First-principles data

Lu₂O₂Se [P-3m1, no. 164], temperature: 300, carriers: electrons, doping: 19
functional: r2SCAN's bands with HSE06's correction to the gap (with spin-orbit coupling)
computed band gap with spin-orbit coupling: 2.85 eV

RaTeI [P4bm, no. 100], gap: HSE06, wavelength: 589, thickness: 500
functional: HSE06 (with r2SCAN's spin-orbit coupling added)
computed band gap with spin-orbit coupling: 1.38 eV
computed excess of the least direct gap over the band gap with spin-orbit coupling: 0.06 eV

AlIBr₂ [Cm, no. 8], temperature: 300, carriers: holes, doping: 19
functional: derived from HSE06 and from r2SCAN's bands with HSE06's correction to the gap (with spin-orbit coupling)
computed band gap with spin-orbit coupling: 3.36 eV

CdZnGeS₄ [I-4, no. 82]
functional: derived from HSE06 and from r2SCAN's bands fitted to HSE06's (with spin-orbit coupling)
computed band gap with spin-orbit coupling: 3.02 eV

NaAlS2 [R-3m], temperature: 300, bands: hse06, carriers: holes, doping: 19
functional: derived from HSE06 and from r2SCAN's bands fitted to HSE06's (with spin-orbit coupling)
computed band gap with spin-orbit coupling: 3.55 eV

La₂Hf₃O₉ [Pmc2₁, no. 26]
functional: HSE06
computed band gap with spin-orbit coupling: 5.81 eV

ordered Ga₀.₅Al₀.₅S [P3m1, no. 156], temperature: 300, bands: hse06, carriers: holes, doping: 19
functional: derived from HSE06 and from r2SCAN's bands fitted to HSE06's (with spin-orbit coupling)
computed band gap with spin-orbit coupling: 2.14 eV

Na₄CdO₃ [Imm2, no. 44], temperature: 300, carriers: electrons, doping: 19
functional: r2SCAN's bands with HSE06's correction to the gap (with spin-orbit coupling)
computed band gap with spin-orbit coupling: 2.62 eV

SmInSe₂ [R-3m, no. 166], temperature: 300, carriers: holes, doping: 19
functional: derived from HSE06 and from r2SCAN's bands with HSE06's correction to the gap (with spin-orbit coupling)
remark: 4f levels left out
computed band gap with spin-orbit coupling: 0.95 eV

CsNdO₂ [P6₃/mmc, no. 194]
functional: derived from HSE06 and from r2SCAN's bands with HSE06's correction to the gap (with spin-orbit coupling)
remark: 4f levels left out
computed band gap with spin-orbit coupling: 4.17 eV

Li₂HfN₂ [P-3m1, no. 164], temperature: 300, carriers: holes, doping: 19
functional: derived from HSE06 and from r2SCAN's bands with HSE06's correction to the gap (with spin-orbit coupling)
computed band gap with spin-orbit coupling: 2.92 eV

MoSeS [P6₃mc, no. 186], temperature: 300, bands: hse06, carriers: holes, doping: 19
functional: derived from HSE06+D3 and from r2SCAN's bands fitted to HSE06's (with spin-orbit coupling)
computed band gap with spin-orbit coupling: 1.09 eV
experiment: MoSeS (Janus 1H monolayer, P3m1): optical gap 1.75 eV (monolayer, 77 K, photoluminescence)

CsICl₂ [R-3m, no. 166], temperature: 300, bands: hse06, carriers: holes, doping: 19
functional: derived from HSE06 and from r2SCAN's bands fitted to HSE06's (with spin-orbit coupling)
computed band gap with spin-orbit coupling: 3.17 eV

ZnBe4S5 [Imm2], temperature: 300, bands: hse06, carriers: holes, doping: 19
functional: derived from HSE06 and from r2SCAN's bands fitted to HSE06's (with spin-orbit coupling)
computed band gap with spin-orbit coupling: 3.83 eV

TlScSe2 [R-3m], temperature: 600, carriers: electrons, doping: 19
functional: r2SCAN's bands with HSE06's correction to the gap (with spin-orbit coupling)
computed band gap with spin-orbit coupling: 0.93 eV

NaZnPS₄ [I-4, no. 82]
functional: derived from HSE06 and from r2SCAN's bands with HSE06's correction to the gap (with spin-orbit coupling)
computed band gap with spin-orbit coupling: 4.28 eV

PbSn₁₁N₁₆ [P-4m2, no. 115], temperature: 300, bands: hse06, carriers: electrons, doping: 19
functional: derived from HSE06 and from r2SCAN's bands fitted to HSE06's (with spin-orbit coupling)
computed band gap with spin-orbit coupling: 1.39 eV

CaMgAsI [P-3m1, no. 164], temperature: 300, carriers: holes, doping: 19
functional: derived from HSE06+D3 and from r2SCAN's bands with HSE06+D3's correction to the gap (with spin-orbit coupling)
computed band gap with spin-orbit coupling: 2.35 eV

monoclinic NaSbS₂, temperature: 300, bands: hse06, carriers: holes, doping: 19
functional: derived from HSE06 and from r2SCAN's bands fitted to HSE06's (with spin-orbit coupling)
computed band gap with spin-orbit coupling: 1.51 eV
experiment: optical gap 1.73 eV (at room temperature, by diffuse reflectance, on a powder)

RbK₃Nb₃SbO₁₂ [R3m, no. 160]
functional: HSE06
computed band gap with spin-orbit coupling: 3.89 eV

Ba₂AsI [R-3m, no. 166]
functional: derived from HSE06 and from r2SCAN's bands fitted to HSE06's (with spin-orbit coupling)
computed band gap with spin-orbit coupling: 1.76 eV

Hg₃AsS₄Cl [P6₃mc, no. 186], temperature: 300, bands: hse06, carriers: electrons, doping: 19
functional: derived from HSE06 and from r2SCAN's bands fitted to HSE06's (with spin-orbit coupling)
computed band gap with spin-orbit coupling: 2.21 eV
experiment: band gap 2.41 eV (optical absorption)

MgBe2N2 [P-3m1], temperature: 300, carriers: holes, doping: 19
functional: r2SCAN's bands with HSE06's correction to the gap (with spin-orbit coupling)
computed band gap with spin-orbit coupling: 5.41 eV

ordered AuBr₀.₅Cl₀.₅ [Cmm2, no. 35], temperature: 300, carriers: holes, doping: 19
functional: r2SCAN's bands with HSE06's correction to the gap (with spin-orbit coupling)
computed band gap with spin-orbit coupling: 2.45 eV

Rb₂CaBiI [P4/nmm, no. 129], temperature: 300, bands: hse06, carriers: electrons, doping: 19
functional: derived from HSE06 and from r2SCAN's bands fitted to HSE06's (with spin-orbit coupling)
computed band gap with spin-orbit coupling: 1.40 eV

Na₂Te₄O₉ [P-1, no. 2]
functional: derived from HSE06 and from r2SCAN's bands fitted to HSE06's (with spin-orbit coupling)
computed band gap with spin-orbit coupling: 4.20 eV

WSi₂P₄ [P6₃/mmc, no. 194], gap: HSE06, wavelength: 589, thickness: 500
functional: HSE06 (with r2SCAN's spin-orbit coupling added)
computed band gap with spin-orbit coupling: 0.52 eV
computed excess of the least direct gap over the band gap with spin-orbit coupling: 0.00 eV

spinel Sn3N4 [Fd-3m]
functional: derived from HSE06 and from r2SCAN's bands fitted to HSE06's (with spin-orbit coupling)
computed band gap with spin-orbit coupling: 1.77 eV
experiment: band gap 1.55 eV (γ, spinel)

AlPN₂ [Cc, no. 9], temperature: 300, bands: hse06, carriers: holes, doping: 19
functional: derived from HSE06 and from r2SCAN's bands fitted to HSE06's (with spin-orbit coupling)
computed band gap with spin-orbit coupling: 3.15 eV

Li₆MgO₄ [P4₂/nmc, no. 137], temperature: 300, bands: hse06, carriers: holes, doping: 19
functional: derived from HSE06 and from r2SCAN's bands fitted to HSE06's (with spin-orbit coupling)
computed band gap with spin-orbit coupling: 6.31 eV

Cu₂PdWSe₄ [P-42m, no. 111], temperature: 300, bands: hse06, carriers: electrons, doping: 19
functional: derived from HSE06 and from r2SCAN's bands fitted to HSE06's (with spin-orbit coupling)
computed band gap with spin-orbit coupling: 1.36 eV

CaAc₂HfS₆ [P2₁/c, no. 14], gap: HSE06, wavelength: 589, thickness: 500
functional: HSE06 (with r2SCAN's spin-orbit coupling added)
computed band gap with spin-orbit coupling: 3.07 eV
computed excess of the least direct gap over the band gap with spin-orbit coupling: 0.00 eV